| crystal | space group | system | measured | method | remark | result |
|---|---|---|---|---|---|---|
| MgZnSSe | #156 | - | - | r2SCAN meta-GGA | - | average electron effective mass 0.21 m₀ |
| Ru4PbSi3 | #146 | - | - | MACE-MPA-0 (machine-learned potential) | - | K0 152 GPa |
| iron orthogermanate | #227 | using the Co2GeO4 cell parameters | - | r2SCAN meta-GGA | - | magnetic moment 1.14 μB per atom |
| Mn2Rh2SbIn3 | Pm | - | - | vdW-DF2 | - | magnetic moment 0.00 μB per atom |
| ThInTe | #129 | - | - | DFT (PBEsol) | - | formation energy from the elements -0.81 eV per atom |
| Pb2BiVO6 | P4/mmm | - | - | rSCAN | not the ground state | density of states N(E) averaged over approximately EF ± 0.2 eV 0.065 states/eV per atom; spin polarization near EF 28.04 %; maximum atom-resolved spin moment 0.998 μB |
| GeSi3O8 | C2 | +1% biaxial strain in the (100) plane | - | HSE06@PBE | - | computed direct gap Eg,dir 6.920 eV |
| WAg | #67 | - | - | PET-OMat-S (machine-learned potential) | - | formation energy from the elements 0.33 eV per atom |
| LaFe2Si2 | #139 | - | - | DFT (PBE) | - | density of states N(E) averaged over approximately EF ± 0.2 eV 0.731 states/eV per atom; direction-averaged Drude plasma frequency 3.314 eV; basal-plane Drude plasma energy ħω_p 2.613 eV; bare c-axis plasma frequency ωp,c 4.393 eV; direction-averaged ρλ 15.73 10⁻¹⁶ Ω m²; resistivity–mean free path product in the basal plane 24.52 10⁻¹⁶ Ω m² |
| Hf2TiMoSi2 | #11 | - | - | DFT (PBE) | - | min. Hf–1NN distance 2.726 Å; longest Hf–neighbour distance in the first coordination sphere 3.114 Å |
| VTi2C2N | #164 | - | - | DFT (PBEsol) | - | mean atomic volume 9.3 Å³/atom |
| ZrFe6Ge6 | #191 | - | volume = 13.59 Å³/atom (diffraction) | SevenNet-0 (machine-learned potential) | - | mean atomic volume 13.8 Å³/atom |
| rock-salt NaCl | Fm-3m | at 1 GPa | NaCl (Fm-3m) at ambient pressure: volume = 22.43 Å³/atom (298 K, diffraction) | SCAN | - | mean atomic volume 21.0 Å³/atom |
| gallium tantalate | #5 | - | - | DFT-LDA | - | formation energy from the elements -2.61 eV per atom |
| K3RbSeS4 | #160 | - | - | vdW-DF-cx | - | mean atomic volume 31.3 Å³/atom |
| Ge4SSe3 | #6 | -1% strain applied along the [100] axis | - | rev-vdW-DF2 | - | mean atomic volume 22.9 Å³/atom |